Formula, Space group, Method, Remark, Result, experimental value
Ag-Cu compound AgCu, Pm-3m, PBEsol+SOC, -, energy of formation 0.11 eV per atom, -
GaBiS, C2/m, LDA, -, calculated band gap 0.00 eV, -
CoC2N2S2, C2/m, PBE0, "doubtful: the run may have ended in a false, metastable or unconverged electronic or spin state", largest spin moment on one atom 0.902 μB, "ordered moment 3.02 μB (for Co, at 1.5 K, by neutron diffraction, on a powder)"
Ba2SrO3, Cmcm, HSE06, doubtful: it includes the strain energy of another functional's geometry, energy of mixing from BaO and SrO in the P63/mmc structure 15.28 meV/atom, -